DFT results

HgGaAlO4 (R3m), +1.5% shear strain between [11-20] and [0001] by PET-MAD-S 1.6 (machine-learned potential) -> ΔE vs. the undeformed cell 0.357 meV atom⁻¹, shear stress σ_s 0.710 GPa
Gd2Pt3Ga10 (P4/mbm, no. 127) by PBE+U -> largest atomic spin magnetic moment 6.940 μB
Cu (Fm-3m) by r2SCAN meta-GGA -> second-order elastic constant C44 92.64 GPa, Voigt-Reuss-Hill Poisson ratio ν_VRH 0.342, speed of sound (longitudinal, polycrystalline) 5.117 km/s, aggregate shear-wave velocity V_S 2.506 km/s, elastic Debye temperature θ_D 371.6 K [measured: C44 75 GPa (single crystal, 300 K), Poisson's ratio 0.343 (annealed), longitudinal speed of sound 4760 m/s (fcc), transverse speed of sound 2.25 km/s (torsion wave in bar), Debye temperature 347 K (compiled low-temperature limit)]
YCoGa5 (P4/mmm, no. 123), external pressure of 3 GPa by DFT (PBE) -> (V − V_0)/V_0 -3.198 %
3R-MoSSe (R3m), +1% biaxial strain in the (0001) plane by PBE+D3(BJ) -> m_e* 0.61 m₀
Li2CSe3 (P6_3/mcm, no. 193) by DFT (PBEsol) -> formation energy per atom -0.3 eV/atom
CoAl (cobalt aluminide) (P2_13, no. 198) by DFT (PBEsol) -> density 6.076 g cm⁻³, ⟨d_NN⟩ 2.361 Å, unit cell dimension a 4.545 Å, avg. NN distance at the Al site (13 neighbors) 2.610 Å [measured: CoAl (Pm-3m): density 6.04 g/cm³ (given as specific gravity)]
Ca2MgPbGe2 (I-4, no. 82) by DFT (PBE) -> density of electronic states g(E) within roughly 0.4 eV on either side of the Fermi level 0.324 states/eV per atom, E_rel (reference: P-4m2 ordering, 100% unlike pairs) 47.18 meV atom⁻¹
Ca2N (dicalcium nitride) (R-3m, no. 166), external pressure of 4.5 GPa by DFT (PBE) -> density of electronic states g(E) within roughly 0.2 eV on either side of the Fermi level 0.330 states/eV per atom, average Fermi velocity 4.187 10⁵ m/s, direction-averaged ω_p 2.672 eV, ab-plane unscreened plasma frequency 3.171 eV, Drude plasma energy ħω_p along the c axis 1.146 eV, ρ_0λ averaged over transport directions 29.19 10⁻¹⁶ Ω m² [measured: Ca2N (R-3m) at ambient pressure: plasma energy 2.78 eV (Drude-Lorentz fit to reflectivity)]
VZrS2Te2 (P-6m2) by HSE06 hybrid DFT -> magnetization M 0.2 μB/atom
CuScW2O8 (P2, no. 3) by PBE+U (remark: doubtful) -> reciprocal of the direction-averaged inverse hole effective mass 2.727 m₀
GaAlO3 (Cm, no. 8), under biaxial strain of +1.5% in the (001) plane by MACE-MPA-0 (machine-learned potential) -> cell volume per atom 11 Å³/atom
ordered Sn0.25Ge0.25Si0.5O2 (Cmmm, no. 65), external pressure of 15 GPa by DFT (PBEsol) -> reciprocal of the direction-averaged inverse hole effective mass 1.259 m₀
orthorhombic strontium stannate (Pnma, no. 62), uniaxial [010] strain of +1% by DFT (PBE) -> cell volume per atom 14 Å³/atom [measured: unstrained SrSnO3 (Pnma): volume 13.07 Å³/atom (diffraction)]
K2CuPCl6 (Fm-3m, no. 225) by DFT (PBEsol) -> cell volume per atom 23 Å³/atom
TaV2N3 (Cm, no. 8) by MACE-MPA-0 (machine-learned potential) (remark: without LO-TO splitting) -> highest-frequency Γ mode without LO–TO splitting 450 cm-1
In4Si3O12 (I-43d, no. 220) by MACE-MPA-0 (machine-learned potential) -> cell volume per atom 13 Å³/atom
ordered Sn0.25Ge0.75O2 (Cmmm, no. 65) by r2SCAN+D3(BJ) -> reciprocal of the direction-averaged inverse hole effective mass 1.357 m₀
TaP2VO10 (Amm2, no. 38) by DFT (PBEsol) -> reciprocal of the direction-averaged inverse hole effective mass 1.288 m₀
ordered LiTa0.5Nb0.5O3 (R-3, no. 148), [11-20] axis strained by +2%, remaining dimensions unchanged by DFT (PBEsol) -> computed lowest direct band-gap energy E_dir 2.896 eV
Heusler FeCo2Ge by CHGNet 0.3.0 (machine-learned potential) -> cell volume per atom 12 Å³/atom
CaC2-type barium peroxide by r2SCAN+rVV10 -> incompressibility 82 GPa [measured: bulk modulus 105 GPa]
Li6Hf2O7 (C2/c, no. 15), uniaxial [100] strain of +1.2% by DFT (PBE) -> computed lowest direct band-gap energy E_dir 4.418 eV
ordered BiI0.5Br0.5 (Cm, no. 8), +1.5% shear, axes [100] and [010] by PET-MAD-S 1.6+D3(BJ) (machine-learned potential) -> ΔE vs. the undeformed cell 0.304 meV atom⁻¹, shear stress σ_s 0.170 GPa
Na2Si2Se5 (Cmcm, no. 63) by HSE06@PBE -> computed lowest direct band-gap energy E_dir 3.582 eV
Pb3ZrTi2O9 (Pm, no. 6), +4.5% shear, axes [100] and [010] by r2SCAN meta-GGA -> ⟨d_NN⟩ 2.007 Å, shortest center-to-vertex distance in the Zr coordination polyhedron 1.971 Å, first-shell Zr bond distance (max.) 2.408 Å
Pt3Zn5 (Pmm2), +1.5% biaxial strain in the (001) plane by DFT (PBE) -> computed bandgap 0.0 eV
double perovskite BYNO, under biaxial strain of -1% in the (111) plane by DFT (PBEsol) (remark: doubtful: the result may have an error that comes from the set-up or the analysis) -> m_e* 0.64 m₀
ordered Sn0.75Ge0.25O2 (Pmmm, no. 47), +0.75% shear, axes [001] and [010] by PBE0@PBE -> computed lowest direct band-gap energy E_dir 2.859 eV
Ru4GeSi3 (R3), +4.5% biaxial strain in the (11-20) plane by DFT-LDA -> computed bandgap 0.0 eV
W2IrPt (Pmm2), -0.75% biaxial strain in the (100) plane by r2SCAN meta-GGA -> unit cell dimension a 2.772 Å, lattice parameter b 4.437 Å, lattice constant c 4.863 Å, density 20.96 g cm⁻³, ⟨d_NN⟩ 2.730 Å, shortest center-to-vertex distance in the Pt coordination polyhedron 2.731 Å
ordered CdSe0.5S0.25Te0.25 (Pmm2, no. 25), uniaxial [100] strain of -1.5% by r2SCAN meta-GGA -> reciprocal of the direction-averaged inverse hole effective mass 0.487 m₀, ΔE vs. the undeformed cell 1.048 meV atom⁻¹, longitudinal stress in uniaxial tension (+) or compression (−) -0.683 GPa